Calculations on GeSi2O6 (C2, no. 5) (+2% biaxial strain parallel to (001)) with DFT-PBEsol yield a cell length a of 8.830 Å, a lattice constant b of 5.020 Å, a lattice parameter c of 5.481 Å, a calculated density of 3.073 g/cm³, an average distance from each atom to its closest neighbor of 1.650 Å and a shortest O–neighbor distance in the first coordination shell of 1.633 Å.
Calculations on VGaLiS4 (Imma, no. 74) (+1% biaxial strain parallel to (100)) with DFT-PBEsol yield a cell length a of 6.639 Å, a lattice constant b of 7.270 Å, a lattice parameter c of 10.52 Å, a calculated density of 3.348 g/cm³, an average distance from each atom to its closest neighbor of 2.373 Å and a shortest S–neighbor distance in the first coordination shell of 2.352 Å.
With DFT (r2SCAN), we obtain for Ta2WMo3 (Amm2) a cell length a of 3.195 Å, a lattice constant b of 4.585 Å, a lattice parameter c of 13.45 Å, a calculated density of 14.04 g/cm³, an average distance from each atom to its closest neighbor of 2.723 Å and a shortest Ta–neighbor distance in the first coordination shell of 2.779 Å.
Calculations on Mo2W5N7 (P-6m2, no. 187) (uniaxial [0001] strain of -2%) with DFT (r2SCAN) yield a cell length a of 2.879 Å, a lattice parameter c of 19.81 Å, a calculated density of 14.12 g/cm³, an average distance from each atom to its closest neighbor of 2.165 Å, a shortest N–neighbor distance in the first coordination shell of 2.142 Å and a maximum first-shell bond length around nitrogen of 2.222 Å.
With DFT (r2SCAN), we obtain for TaNbWC3 (P3m1) (-2.25% uniaxial strain along [0001]) a cell length a of 3.161 Å, a lattice parameter c of 7.505 Å, a calculated density of 12.63 g/cm³, an average distance from each atom to its closest neighbor of 2.202 Å, a shortest W–neighbor distance in the first coordination shell of 2.179 Å and a maximum first-shell bond length around tungsten of 2.198 Å.
With DFT-PBE, we obtain for LuAgK2Cl6 (Fm-3m, no. 225) (at a pressure of 4 GPa) a cell length a of 10.21 Å, a calculated density of 3.578 g/cm³, an average distance from each atom to its closest neighbor of 2.744 Å, a shortest K–neighbor distance in the first coordination shell of 3.611 Å, a maximum first-shell bond length around potassium of 3.611 Å and a volumetric change of -10.93 %.
With DFT-PBEsol, we obtain for CrMo5Zr2N8 (P2/m, no. 10) (+2.4% biaxial strain parallel to (001)) a cell length a of 5.074 Å, a lattice constant b of 2.950 Å, a lattice parameter c of 11.16 Å, a calculated density of 8.212 g/cm³, an average distance from each atom to its closest neighbor of 2.151 Å and a shortest Zr–neighbor distance in the first coordination shell of 2.246 Å.
Calculations on Nb4VN5 (I4/mmm) with DFT-PBEsol yield a cell length a of 3.056 Å, a lattice parameter c of 21.78 Å, a calculated density of 8.042 g/cm³ and an average distance from each atom to its closest neighbor of 2.125 Å.
Calculations on AgTe (Pnma, no. 62) (-3.6% biaxial strain parallel to (001)) with DFT-PBE yield a cell length a of 19.38 Å, a lattice constant b of 8.672 Å, a lattice parameter c of 5.085 Å, a calculated density of 7.321 g/cm³, an average distance from each atom to its closest neighbor of 2.808 Å and a shortest Te–neighbor distance in the first coordination shell of 2.775 Å. Experimentally, AgTe (Pnma) has a = 20.1, b = 8.882, c = 4.614 Å (diffraction, on the paper's own axes). Experimentally, unstrained AgTe (empressite, Pnma) has a density of 7.58 g/cm³ (from X-ray cell).
Calculations on ordered Zr0.25Ti0.75Si (Cmc2_1, no. 36) with DFT (r2SCAN) yield a cell length a of 7.354 Å, a lattice constant b of 10.17 Å, a lattice parameter c of 6.653 Å, a calculated density of 4.636 g/cm³, an average distance from each atom to its closest neighbor of 2.495 Å and a shortest Zr–neighbor distance in the first coordination shell of 2.635 Å.
Calculations on Co4Mn3WP4 (Pm, no. 6) (+1.5% biaxial strain parallel to (100)) with DFT-PBE yield a cell length a of 5.808 Å, a lattice constant b of 3.558 Å, a lattice parameter c of 6.829 Å, a calculated density of 8.335 g/cm³, an average distance from each atom to its closest neighbor of 2.289 Å and a shortest Co–neighbor distance in the first coordination shell of 2.180 Å.
Calculations on NbK3O8 (I-42m, no. 121) (-2% biaxial strain parallel to (110)) with DFT-PBEsol yield a cell length a of 6.784 Å, a lattice parameter c of 7.609 Å, a calculated density of 3.210 g/cm³, an average distance from each atom to its closest neighbor of 1.823 Å, a shortest O–neighbor distance in the first coordination shell of 1.486 Å and a maximum first-shell bond length around oxygen of 1.487 Å. In the lab, unstrained NbK3O8 (I-42m) shows a = 6.803 Å (powder X-ray diffraction).
Calculations on ordered Ba0.5Sr0.5ZrO3 (P4/mmm, no. 123) with DFT-PBEsol yield a cell length a of 4.157 Å, a lattice parameter c of 8.314 Å, a calculated density of 5.817 g/cm³, an average distance from each atom to its closest neighbor of 2.242 Å, a shortest Sr–neighbor distance in the first coordination shell of 2.901 Å and a maximum first-shell bond length around strontium of 2.940 Å.
With PBE+D3(BJ), we obtain for ordered GaSe0.875S0.125 (P3m1, no. 156) a cell length a of 3.752 Å, a lattice parameter c of 31.56 Å, a calculated density of 4.933 g/cm³, an average distance from each atom to its closest neighbor of 2.448 Å, a shortest Ga–neighbor distance in the first coordination shell of 2.391 Å and a maximum first-shell bond length around gallium of 2.471 Å.
Calculations on ordered Cd0.5Hg0.5S0.5Te0.5 (P3m1, no. 156) with DFT-PBE yield a cell length a of 4.465 Å, a lattice parameter c of 7.303 Å, a calculated density of 6.225 g/cm³ and an average distance from each atom to its closest neighbor of 2.654 Å.
Calculations on Cu3Ag2Pt (Cm, no. 8) with DFT-PBEsol yield a cell length a of 13.59 Å, a lattice constant b of 2.765 Å, a lattice parameter c of 4.684 Å, a calculated density of 11.99 g/cm³, an average distance from each atom to its closest neighbor of 2.601 Å and an angle β between the conventional lattice vectors a and c of 108.9 degrees.